Crystal	Symmetry	System	Theory	Remark	Result	expt.
S₅SeSn₃	Cm	-	HSE06+D3(BJ)	doubtful	reciprocal of the direction-averaged inverse hole effective mass 0.571 mₑ	-
α-cristobalite silicon dioxide	P4₁2₁2	+1% biaxial strain in the (110) plane	HSE	-	cell length a 5.094 Å; unit cell dimension c 7.154 Å; mass per unit volume 2.150 g/cm3; mean nearest-neighbor separation 1.609 Å; min. Si–1NN distance 1.609 Å; first-shell Si bond distance (max.) 1.609 Å	unstrained SiO2 (cristobalite, tetragonal, P41212): density 2.3 g/cm³; unstrained SiO2 (low cristobalite, P43212): a = 4.97, c = 6.93 Å
Ga5N2As2Sb	R3m	-	r²SCAN	without LO-TO splitting	highest Γ-point phonon frequency 632 1/cm	-
Mo₇Ta	P4/mmm	-	HSE	without LO-TO splitting	highest Γ-point phonon frequency 267 1/cm	-
indium tantalate (InTaO₄)	Cmmm	+4.5% biaxial strain in the (001) plane	AM05	-	volume 13.3 Å³/atom	unstrained InTaO4 (P2/c): volume 11.98 Å³/atom (diffraction)
ZrSi4C5	I-4	-	PET-OMAD-S (machine-learned potential)	-	VRH shear modulus G 85.09 GPa; VRH-averaged elastic modulus E 222.3 GPa; elastic stiffness constant C11 287.3 GPa; elastic stiffness constant C12 134.3 GPa; elastic stiffness constant C13 147.1 GPa; elastic stiffness constant C33 293.8 GPa	-
BiLi₉Sb₂	Immm	-	GGA-PBEsol	-	K_0 33 GPa	-
K3Lu3SeS5	P31m	-	HSE	-	volume 25.8 Å³/atom	-
orthorhombic barium disilicide	-	-2% uniaxial strain along [010]	HSE	-	calculated energy gap 1.36 eV	unstrained BaSi2 (Pnma): band gap 1.24 eV (diffuse reflectance)
In₂N₄ScY	R3m	-	GGA-PBEsol	-	K_0 182 GPa	-
AgCdSc₂	P4/mmm	-	SG4	-	K_0 82 GPa	-
F₃GaRb	P-1	-	GGA-PBEsol	-	static dielectric constant κ 6.5	-
TiHfNiAu	P4mm	-	SevenNet-l3i5 (machine-learned potential)	-	volume 17.0 Å³/atom	-
LaMg₄Zn₃	P4/mmm	-	HSE	-	formation energy from the elements -0.14 eV per atom	-
CuKNa₄O₂Se	P4/mmm	-1.5% uniaxial strain along [001]	r²SCAN	-	cell length a 4.637 Å; unit cell dimension c 8.581 Å; mass per unit volume 2.750 g/cm3; mean nearest-neighbor separation 2.265 Å; min. Cu–1NN distance 1.772 Å; first-shell Cu bond distance (max.) 1.772 Å	-
In₃S₂Te	C2/m	-	PET-OMAD-S+D3(BJ) (machine-learned potential)	-	volume 27.8 Å³/atom	-
CdHg₄SeTe₄	R3m	on the lattice of Hg4ZnSeTe4	GGA-PBEsol	-	lowest zone-center optical phonon frequency (negative if imaginary) 14.10 1/cm	-
AlCoMn₂	F-43m	+3% shear strain between [110] and [001]	GGA-PBEsol	doubtful	net magnetic moment μ 0.50 μ_B/atom	unstrained AlCoMn2 (inverse Heusler, F-43m): saturation moment per atom 0.5 μB
yttrium monosilicide (YSi)	P2₁/m	-	r²SCAN	-	mass per unit volume 4.470 g/cm3; mean nearest-neighbor separation 2.728 Å; mean interatomic distance between silicon and its 2 nearest neighbouring atoms 2.498 Å	YSi (Cmcm): density 4.53 g/cm³ (X-ray)
Al₂BP₂Sb	P3m1	-	GGA-PBEsol	-	effective mass of electrons 0.35 mₑ	-
Al₂GaN₃	P6₃mc	-0.5% biaxial strain in the (0001) plane	SCAN+rVV10	-	volume 10.6 Å³/atom	-
CaF₆InV	P312	-1.5% uniaxial strain along [0001]	GGA-PBEsol	-	volume 17.3 Å³/atom	-
Cl₂Pb₂Te	R-3m	-	optB88-vdW	-	reciprocal of the direction-averaged inverse hole effective mass 1.003 mₑ; VRH shear modulus G 11.74 GPa; VRH-averaged elastic modulus E 30.24 GPa; elastic stiffness constant C11 51.76 GPa; elastic stiffness constant C12 17.10 GPa	-
Al₃IrRh₂	P4/mmm	-	GGA-PBEsol	-	K_0 224 GPa	-
Mn₂Sb₂Sr	P-3m1	-1% biaxial strain in the (0001) plane	HSE	not the ground state; doubtful: it relaxed to a cell whose proportions differ from the given one's by over 8%	density of electronic states g(E) within roughly 0.2 eV on either side of the Fermi level 0.036 states/eV per atom; spin polarization near E_F -49.76 %; maximum local spin moment 4.682 Bohr magnetons; strain energy 1.735 meV per atom; average in-plane stress (tensile positive) -0.969 GPa	-
Hf₂Sn	Fmmm	-	MACE-MPA-0 (machine-learned potential)	-	volume 21.6 Å³/atom	-
BiInMg	F-43m	at 3 GPa	HSE	-	density of electronic states g(E) within roughly 0.2 eV on either side of the Fermi level 0.220 states/eV per atom; average electron speed at the Fermi level 7.839 10⁵ m/s	-
Cd₃S₂Sn₂Te₃	C2/m	on the lattice of Sn2Ge3S2Te3	rVV10	-	density of electronic states g(E) within roughly 0.2 eV on either side of the Fermi level 0.141 states/eV per atom	-
Ba₆SSeTe₄	C2/m	-	r²SCAN	-	static dielectric constant κ 12.3	-
Al₄PbSSb₄	R3m	-	r2SCAN+rVV10	-	volume 30.3 Å³/atom	-
Pt₂S₄Se₄TiZr	C2/m	-	r2SCAN+D3(BJ)	-	volume 21.0 Å³/atom	-
Ni₅Zr	Cmmm	+0.8% uniaxial strain along [010]	HSE	-	lowest zone-center optical phonon frequency (negative if imaginary) 134.5 1/cm	-